First-principles data

Task: estimate the HSE result for monoclinic La2YCu3O6 (C2/m).
Answer: computed band gap 4.0 eV

Q: What does HSE give for tetragonal Co2Pt2Ni3Al7 (P4/mmm) (+2% (001) biaxial strain)?
A: The computed band gap is 0.0 eV.

Task: estimate the HSE result for trigonal Ge6SSe3Te2 (P3m1) (+3% (0001) biaxial strain).
Answer: computed band gap 0.9 eV

Task: estimate the r²SCAN result for NaAuI6 (P-1).
Answer: computed band gap 1.0 eV

Task: estimate the AM05 result for hexagonal ordered Hf0.5Zr0.5Sb0.5As0.5 (P-6m2).
Answer: computed band gap 0.0 eV

Q: What does HSE give for cubic ZrPdAuIn (F-43m) (-1% (111) biaxial strain)?
A: The computed band gap is 0.0 eV.

Task: estimate the DD-r²SCANH result for tetragonal K2CdTiO4 (I-4).
Answer: computed band gap 6.1 eV

Q: What does r²SCAN give for LiGaCl4 (I-4)?
A: The computed band gap is 5.4 eV.

Q: What does r²SCAN+rVV10 give for monoclinic PdNb2Te6 (C2/m)?
A: The computed band gap is 0.0 eV.

Task: estimate the GGA-PBEsol result for tetragonal Zr4N5 (I4/m) (+1.6% (001) biaxial strain, out-of-plane dimension fixed).
Answer: computed band gap 0.0 eV

Q: What does HSE give for orthorhombic BaEr2CoO5 (Immm) (remark: doubtful)?
A: The computed band gap is 2.1 eV.

Q: What does r²SCAN give for KAg2TlSe2 (P-3m1)?
A: The computed band gap is 0.4 eV.

Q: What does HSE give for Cs2RbTl3I6 (C2/m) (-3.6% biaxial strain in the (001) plane, other dimensions held)?
A: The computed band gap is 3.9 eV.

Task: estimate the HSE result for rhombohedral SrMg2Bi2O8 (R-3).
Answer: computed band gap 2.4 eV

Task: estimate the GGA-PBEsol result for monoclinic C (C2/m).
Answer: computed band gap 3.5 eV
When C (adamantine) is measured, the band gap is 5.6 eV (300 K).

Task: estimate the optB86b-vdW+U result for tetragonal SrMoPO2 (P4/mmm) (P = 4 GPa).
Answer: computed band gap 0.0 eV

Task: estimate the HSE result for Sc3C2 (P-3m1).
Answer: computed band gap 0.0 eV

Task: estimate the HSE result for SrAg2Al2 (P4/nmm).
Answer: computed band gap 0.0 eV

Q: What does r²SCAN+D3(BJ) give for C6H15Cl3CuN2O (Pna21)?
A: The computed band gap is 1.4 eV.

Q: What does r²SCAN give for wurtzite-derived Mg2PN3 (+1.2% (100) biaxial strain)?
A: The computed band gap is 4.2 eV.
In the lab, unstrained Mg2PN3 (Cmc21) shows a band gap of 5.3 eV (powder, N K-edge X-ray emission and absorption spectroscopy).

Task: estimate the r²SCAN-L result for orthorhombic Ta5C6 (Cmmm) (in the Ta5B6 lattice).
Answer: computed band gap 0.0 eV

Task: estimate the HSE result for orthorhombic HfAlGe (Cmcm) (+1.5% (001) biaxial strain).
Answer: computed band gap 0.0 eV

Q: What does GGA-PBEsol give for tetragonal La3RhS2 (I4/mmm)?
A: The computed band gap is 0.0 eV.

Q: What does r²SCAN give for La3Pd2Ge4 (C2/m)?
A: The computed band gap is 0.0 eV.

Q: What does MS0 give for GdSn3 (P4/mmm) (-0.5% uniaxial strain along [110])?
A: The computed band gap is 0.0 eV.

Task: estimate the evGW@r²SCAN result for Ca2SiSe4 (Cmmm).
Answer: computed band gap 1.5 eV

Task: estimate the DD-RSH-CAM result for orthorhombic AgAlSe2 (Fdd2).
Answer: computed band gap 2.7 eV
Experimentally, AgAlSe2 (chalcopyrite, I-42d) has a band gap of 2.55 eV.

Task: estimate the MS1 result for monoclinic Hf2ZrSnS8 (P2/m).
Answer: computed band gap 0.7 eV

Q: What does rev-vdW-DF2 give for α-WCl6 (P = 4.5 GPa)?
A: The computed band gap is 1.2 eV.

Q: What does r²SCAN+D3(BJ) give for monoclinic Pt5PdS12 (C2/m) ([100] axis strained uniaxially by +0.8%)?
A: The computed band gap is 0.8 eV.

Q: What does vdW-DF3-opt1 give for CsBrF6 (R-3m) (+3% uniaxial strain along [0001], other dimensions held)?
A: The computed band gap is 4.1 eV.

Task: estimate the HSE result for rhombohedral Ga4Al2PSb5 (R3) (-4.5% (10-10) biaxial strain).
Answer: computed band gap 0.4 eV